DFT results

At the rev-vdW-DF2 level, orthorhombic copper gallium oxide (CuGaO2) in Cmc21, No. 36 (uniaxially strained by +1.6% along [001], zero transverse strain) shows a calculated energy band gap of 0.00 eV. Measurements on unstrained CuGaO2 (delafossite) find an optical gap of 3.6 eV (direct absorption edge).
According to GW (G0W0 from LDA), WMoS4 in P-6m2 has a calculated energy band gap of 1.30 eV. Experiment gives WMoS4 (alloy, P63/mmc) a band gap of 1.4 eV (photoluminescence at ambient conditions).